Simulation summary

Ge3Te4 [R-3m]
functional: Boltzmann equation in r2SCAN+rVV10
remark: without scattering by electrons; metallic, and in good metals electrons carry most of the heat; the lattice part leaves out scattering by electrons, so may be too high
electronic thermal conductivity by Wiedemann Franz at 300 K (r2SCAN): 10.00 W/(m K)
ratio of the lattice thermal conductivity in r2SCAN with dispersion forces at 300 K in the best direction to that in the worst: 4.32
lattice thermal conductivity in r2SCAN with dispersion forces at 300 K in the worst direction: 0.56 W/(m K)
mean lattice thermal conductivity at 300 K by the Boltzmann equation in r2SCAN: 1.80 W/(m K)

LiCuO [I4/mmm]
functional: HSE06
computed least direct gap: 3.07 eV
density: 4.19 g/cm³
energy above competing phases: -17 meV/atom

InAl2P3 [Cc]
functional: r2SCAN
volume: 22.1 Å³/atom

CaMn2Ge2 [I4/mmm], (104) facet
functional: r2SCAN
surface energy: 1.07 J/m2

ζ-Ti4N3
functional: r2SCAN
resistivity at 300 K of a square wire 8 nm wide in r2SCAN, with any correction for spin-orbit coupling: 44.4 μΩ cm
Drude lifetime of the electrons at 300 K in r2SCAN, with any correction for spin-orbit coupling: 9.3 fs
phonon-limited resistivity at 77 K by Ziman's formula in r2SCAN, with any correction for spin-orbit coupling: 2.39 μΩ cm
plasma energy in r2SCAN, with any correction for spin-orbit coupling: 3.64 eV
rise of the phonon-limited resistivity with temperature at 300 K in r2SCAN, with any correction for spin-orbit coupling: 0.458 % per K
ratio of the highest to the lowest resistivity by direction in r2SCAN, with any correction for spin-orbit coupling: 1.48

V8InC4 [C2/m]
functional: phonons alone in r2SCAN, at 300 K
mean free path of electrons at 300 K in r2SCAN: 2.3 nm

Pr2Ni [C2/m]
functional: r2SCAN
energy of formation: -0.16 eV/atom

Zr2Ir [I4/mcm], (312) surface
functional: r2SCAN
surface energy: 1.94 J/m2

Zr5Al2C3 [R-3m]
functional: r2SCAN
phonon-limited resistivity at 300 K along the best direction: 21.23 μΩ cm

TiSn(BO3)2 [R-3]
functional: r2SCAN
density: 4.24 g/cm³
energy above competing phases: 66 meV/atom
cohesive energy: 6.24 eV/atom

Tl2Ag2GeTe4 [P2/c]
functional: HSE06
computed band gap: 0.00 eV

SrCaTi2O6 [Cmcm]
functional: r2SCAN+rVV10
bulk modulus: 192 GPa

Ga4V2O9 [C2/m], temperature: 300
functional: r2SCAN
share of the heat-carrying phonons' scattering that is by four-phonon collisions at 300 K by the Boltzmann equation in r2SCAN: 4.9 %
free path beyond which half of the heat is carried at 300 K by the Boltzmann equation in r2SCAN: 92.0 nm

nitratine (NaNO3)
functional: r2SCAN
volume: 12.2 Å³/atom
measured: volume 12.28 Å³/atom (diffraction)

TaPt2 [Immm]
functional: Eliashberg theory (on r2SCAN's linear response, with PBEsol's spin-orbit correction)
product of λ and the phonons' mean square energy in r2SCAN, with any correction for spin-orbit coupling: 99 meV²
logarithmic mean energy of the phonons that couple: 12.9 meV

Mg2Cd3Se5 [I-4m2]
functional: r2SCAN
density: 4.67 g/cm³
energy above competing phases: 4 meV/atom
cohesive energy: 2.97 eV/atom

Cu2CdGeSe3S [Cm]
functional: HSE06
volume: 22.5 Å³/atom

La3AlO [Pm-3m]
functional: r2SCAN
resistivity at 300 K of a square wire 8 nm wide in r2SCAN, with any correction for spin-orbit coupling: 37.9 μΩ cm
Drude lifetime of the electrons at 300 K in r2SCAN, with any correction for spin-orbit coupling: 13.4 fs
phonon-limited resistivity at 77 K by Ziman's formula in r2SCAN, with any correction for spin-orbit coupling: 4.47 μΩ cm
plasma energy in r2SCAN, with any correction for spin-orbit coupling: 3.85 eV
rise of the phonon-limited resistivity with temperature at 300 K: 0.358 % per K
ratio of the highest to the lowest resistivity by direction in r2SCAN, with any correction for spin-orbit coupling: 1.00

YVO4 [I41/amd], temperature: 300
functional: HSE06
lattice thermal conductivity in its best direction at 300 K by the Boltzmann equation in HSE06: 11.41 W/(m K)
mean lattice thermal conductivity with one isotope of each element at 300 K by the Boltzmann equation in HSE06: 8.95 W/(m K)
share of the heat-carrying phonons' scattering that is by four-phonon collisions at 300 K by the Boltzmann equation in HSE06: 7.0 %
free path beyond which half of the heat is carried at 300 K by the Boltzmann equation in HSE06: 22.0 nm
lattice thermal conductivity along a at 300 K by the Boltzmann equation in HSE06: 7.70 W/(m K)
lattice thermal conductivity along b at 300 K by the Boltzmann equation in HSE06: 7.70 W/(m K)
measured: thermal conductivity 8.9 W/(m K) (in the basal plane, 295 K, quasi-one-dimensional flash method)

ScAlCO [R-3m], temperature: 300, grain: 20
functional: Boltzmann equation in the hybrid HSE06
mean lattice thermal conductivity at 300 K by the Boltzmann equation in HSE06: 19.74 W/(m K)
lattice thermal conductivity in its worst direction at 300 K by the Boltzmann equation in HSE06: 17.68 W/(m K)
ratio of the best direction's lattice thermal conductivity to the worst's at 300 K by the Boltzmann equation in HSE06: 1.17
mean width of the phonons, as a share of their frequency, at 300 K by the Boltzmann equation in HSE06: 1.24 %
share of the lattice thermal conductivity that is tunnelling between modes at 300 K by the Boltzmann equation in HSE06: 1.42 %
mean lattice thermal conductivity in HSE06 at 300 K in grains of 20 nm: 7.01 W/(m K)

Hg2SnSe4 [I-4], temperature: 300, grain: 20, mass of: Hg, mass: 89.0
functional: Boltzmann equation in r2SCAN+rVV10, with Hg's mass set to 89
mean lattice thermal conductivity in grains of 20 nm at 300 K by the Boltzmann equation in r2SCAN, with one element's mass changed: 0.69 W/(m K)

Ba4Zn3Ga5 [P-6m2]
functional: r2SCAN
reflectance at 633 nm: 55 %
contrast of the reflectance between polarisations at 633 nm: 33 points
redness a* less yellowness b*: 11.1

Zr3GeO8 [I-42m]
functional: BSE on r2SCAN
linear dichroism of the O K edge: 0.51 Mb
depth of the O K edge's first peak under the conduction band by the Bethe-Salpeter equation: 0.9 eV

HgThV2O8 [I-4m2]
functional: r2SCAN
bulk modulus: 132 GPa

La2ZrS5 [Pnma], (001) facet
functional: r2SCAN
surface energy: 0.55 J/m2

Sc5Co4Ag [P4/mmm]
functional: r2SCAN, at 300 K with vibrations
volume at 300 K with vibrations by r2SCAN: 16.62 Å³ per atom

CdCrO4 [Cmcm]
functional: HSE06+D3
energy of formation: -1.40 eV/atom

Zn3V2O8 [Cmce]
functional: r2SCAN0
energy of formation: -2.20 eV/atom

Ag2CuTiO4 [P2/m]
functional: r2SCAN+U
energy of formation: -1.52 eV/atom

Sr2TmTaO6 [Imm2]
functional: HSE06
birefringence at 193 nm on HSE06's bands: 0.028
refractive index at 193 nm on HSE06's bands: 2.66

ThNBr [P4/nmm]
functional: r2SCAN
shear modulus: 28 GPa
Young's modulus: 68 GPa

Gd7Ni2Te2 [Imm2]
functional: r2SCAN
density: 8.11 g/cm³
energy above competing phases: 8 meV/atom
cohesive energy: 4.52 eV/atom
states at Fermi level: 0.77 per eV per atom